Computed values

BaO3 in Aea2 | PBE0+SOC | atomic volume 17.0 Å^3/atom
tetragonal PbCl4 in I-42m, No. 121, pressurized to 3 GPa | r²SCAN+D3(BJ) | atomic volume 25.7 Å^3/atom [observed: PbCl4 (C2/c) at ambient pressure: volume = 30.40 Å³/atom (150 K, diffraction)]
trigonal Na3BrF2 in P-3m1, No. 164 | PET-MAD-S 1.6 (machine-learned potential) | atomic volume 16.4 Å^3/atom
HfWPt4 in Pmmm | PET-OMat-S (machine-learned potential) | atomic volume 16.2 Å^3/atom